Computed values

compound  space group  case  functional  volume [Å³/atom]  observed
InGa2P3  P3m1  8 GPa  GFN1-xTB (tight binding)  21.4  -
AgAlTi2O6  P4/mmm  -  PBE  11.3  -
ScAlBN3  P-3m1  -  PBE  10.4  -
Sn5SiGe6  P3m1  biaxial ε_∥ = +2%, (11-20) plane  PET-OMat-S (machine-learned potential)  29.5  -
B2 ScRu  -  -  r²SCAN  16.4  volume 16.43 Å³/atom (diffraction)
ScAlO3  R32  -2% biaxial strain in the (0001) plane  PET-OMAD-S+D3(BJ) (machine-learned potential)  9.6  unstrained ScAlO3 (Pnma): volume 9.30 Å³/atom (293 K, diffraction)
cubic CaZrO3  Pm-3m  -  PBE  14.2  volume 12.99 Å³/atom (diffraction)
CdHg2Zn3O6  Cm  biaxial ε_∥ = +1.5%, (100) plane  PBEsol  14.3  -
TaNb3C3  R3m  biaxial ε_∥ = +1.5%, (0001) plane  r²SCAN  12.7  -
CoFe  Pm-3m  -  revPBE  11.8  volume 11.66 Å³/atom (diffraction)
P2Se5  Fdd2  biaxial ε_∥ = +2.4%, (100) plane  PBEsol  28.9  unstrained P2Se5 (P21/c): volume 26.97 Å³/atom (295 K, diffraction)
Ba2BiNbO6  P4/mmm  7.5 GPa  MACE-MPA-0 (machine-learned potential)  15.4  -
PbGeO3  R32  -  PBE+D3  13.6  PbGeO3 (R-3): volume 17.08 Å³/atom (293 K, diffraction)
MgO  Fm-3m  uniaxially strained by -3% along [111]  PBE  9.4  unstrained MgO (Fm-3m): volume 9.34 Å³/atom (diffraction)
Ag3Cu3Sn2  Pm  biaxial ε_∥ = +2%, (100) plane  PBE  17.3  -
SiTeO4  Cmmm  at 5 GPa  PBE+D3(BJ)  11.0  -
Sn3PbSe2Te2  I4/mmm  biaxial ε_∥ = -3%, (001) plane  optB88-vdW  30.0  -
BaCdSb2  I4/mmm  -  PET-OMAD-S (machine-learned potential)  30.7  -
BaMnGe  P4/nmm  biaxial ε_∥ = -0.8%, (001) plane  CHGNet 0.3.0 (machine-learned potential)  30.4  unstrained BaMnGe (P4/nmm): volume 26.73 Å³/atom (diffraction)
InGaPAs  R3m  biaxial ε_∥ = +1.2%, (0001) plane  r²SCAN  24.7  -
TaNbN2  Cm  -  r²SCAN  13.0  -
O3-LiMoO2  -  -  PBEsol  8.8  -
PbSrTi2O6  P4mm  -  PBEsol  12.0  -
Sr2ZrRuO6  P4/mmm  -  PBEsol  13.1  -